Simulation summary

Q: What does MS2 give for cubic Rh₂P (space group Fm3̄m, No. 225)?
A: The average volume per atom is 14.0 Å^3/atom.
In the lab, it shows a volume of 13.90 Å³/atom (diffraction).

Task: estimate the GGA-PBEsol result for TiRu2Al (space group P4/mmm) (+1% uniaxial strain along [001]).
Answer: average volume per atom 13.7 Å^3/atom

Q: What does PET-MAD-S 1.6 (machine-learned potential) give for hexagonal HfZn₃ (space group P6₃/mmc, No. 194)?
A: The average volume per atom is 15.5 Å^3/atom.

Task: estimate the r2SCAN+rVV10 result for trigonal GeSi₃C₃Sn (space group P3m1, No. 156).
Answer: average volume per atom 14.0 Å^3/atom